With PET-OMat-S (machine-learned potential), we obtain for HfVN2 in P-6m2 (+2.4% biaxial strain in the (0001) plane, other dimensions held) an energy relative to the unstrained cell of 20.45 meV/atom and a mean in-plane stress, positive in tension of 13.16 GPa.
With GGA-PBE, we obtain for RuHfSr2O6 in P4/mmm an energy of formation of -2.56 eV/atom.
Calculations on VNbP2 in Imm2 (-1.5% biaxial strain in the (001) plane) with GGA-PBE yield a mean Fermi velocity of 2.585 10⁵ m/s, an energy relative to the unstrained cell of 7.492 meV/atom and a mean in-plane stress, positive in tension of -5.392 GPa.
Calculations on NiCo3Sb3As5 in Pm with GGA-PBE yield a density of 7.588 g/cm³, a mean distance to the nearest neighbour of 2.404 Å, a lattice constant a of 5.155 Å, a lattice constant b of 3.403 Å, a lattice constant c of 12.17 Å and a β of the conventional cell of 90.72 °.
With PW91, we obtain for Ti7Nb in Im-3m a density of states within about 0.2 eV of the Fermi level of 2.160 states/eV per atom.
With PET-OMat-S (machine-learned potential), we obtain for Ga4NPAs2 in P-42m (Imm2 order with 100% unlike pairs) an energy relative to the Amm2 order of -21.12 meV/atom.
Calculations on HfGe3O8 in Immm with r²SCAN yield a volume of 10.2 Å³/atom.
Calculations on B2 NiMn in Pm-3m (at 1.5 GPa) with GGA-PBEsol yield a volume of 11.7 Å³/atom. When NiMn (Pm-3m) at ambient pressure is measured, the volume is 13.23 Å³/atom (diffraction).
Calculations on Sc2YP3 in P4/mmm with BLYP yield a volume of 21.2 Å³/atom.
Calculations on ordered W0.5Mo0.5Te2 in P-6m2 (at 3 GPa) with rev-vdW-DF2 yield a mean electron mass of 0.40 m_e.
With GGA-PBE, we obtain for YLa3O6 in P3m1 (-1% uniaxial strain along [1-100]) (remark: doubtful) a hole mass (harmonic mean over directions) of 2.305 m_e.
With LDA, we obtain for a freestanding sheet of GeSSe (+2.4% uniaxial strain in its plane, at right angles to a shortest lattice vector, other dimensions held) a lowest optical phonon at the zone centre (negative if imaginary) of 128.3 cm⁻¹.